First-principles data

| formula | symmetry | system | lab value | method | remark | maximum zone-center phonon frequency (no LO-TO splitting) [cm⁻¹] |
|---|---|---|---|---|---|---|
| InCu2Bi | Pmmn | - | - | DFT (PBEsol) | without LO-TO splitting | 218 |
| CuAu | Pmma | - | - | DFT (PBEsol) | without LO-TO splitting | 199 |
| Pb3Ge2Si | P3m1 | - | - | DFT (r2SCAN) | without LO-TO splitting | 290 |
| CsCl-type CoSi | - | - | CoSi (P213): highest zone-centre phonon = 420 cm⁻¹ (single crystal, infrared reflectivity) | DFT (LDA) | without LO-TO splitting | 286 |
| Sr2SbSnP | P21/m | - | - | DFT (PBEsol) | without LO-TO splitting | 288 |
| CsKAuP | Ama2 | - | - | DFT (r2SCAN) | without LO-TO splitting | 302 |
| Cd3Sn2SeTe4 | I4mm | using the Pb3Sn2SeTe4 cell parameters | - | DFT (PBEsol) | doubtful: a control may not isolate what it is meant to, or may not be quite as described; without LO-TO splitting | 159 |
| W2IrNi | Pmm2 | - | - | PET-OMat-S (machine-learned potential) | without LO-TO splitting | 214 |